[DFT (r2SCAN)] Mn2Pd8Zn (space group C2/m, No. 12): cell volume per atom = 14.8 Å3/atom
[r2SCAN+rVV10] Sr3NiAs2 (space group Pnma, No. 62): cell volume per atom = 26.4 Å3/atom
[r2SCAN+rVV10] C2H6N2O2 (space group P2_1/c, No. 14): cell volume per atom = 8.2 Å3/atom [measured: volume = 8.68 Å³/atom (110 K, diffraction)]
[r2SCAN+rVV10] LiNb6Cl19 (space group Pmma, No. 51): cell volume per atom = 23.4 Å3/atom [measured: volume = 23.55 Å³/atom (diffraction)]
[r2SCAN+rVV10] Hg3MnTe4 (space group P-43m, No. 215): cell volume per atom = 33.8 Å3/atom
[DFT (r2SCAN)] Tl2SrV2O7 (space group R32, No. 155): cell volume per atom = 18.1 Å3/atom
[r2SCAN+U] copper sulphate (space group P-42c, No. 112): cell volume per atom = 12.9 Å3/atom [measured: CuSO4 (Pnma): volume = 11.27 Å³/atom (100 K, diffraction)]
[DFT (r2SCAN)] Sc5Co2Te (space group I4/mcm, No. 140): cell volume per atom = 19.9 Å3/atom
[DFT (r2SCAN)] RhIr4Al5 (space group P4/mmm): cell volume per atom = 13.4 Å3/atom
[r2SCAN+U+rVV10] KCdCo2Cl8 (space group P-1): cell volume per atom = 25.0 Å3/atom
[r2SCAN+U] LaCe(AsO4)2 (space group I-4m2, No. 119): cell volume per atom = 14.8 Å3/atom
[r2SCAN+rVV10] Cs5At2Cl3 (space group C2/m, No. 12): cell volume per atom = 49.3 Å3/atom
[DFT (r2SCAN)] SrLaCuSbO6 (space group Pc, No. 7): cell volume per atom = 12.9 Å3/atom
[DFT (r2SCAN)] Zr4RhCu (space group I422, No. 97): cell volume per atom = 19.3 Å3/atom
[DFT (r2SCAN)] Ca3Pt4Ge4 (space group Immm, No. 71): cell volume per atom = 18.8 Å3/atom
[DFT (r2SCAN)] TiV4Cr (space group P2_1/m, No. 11): cell volume per atom = 14.2 Å3/atom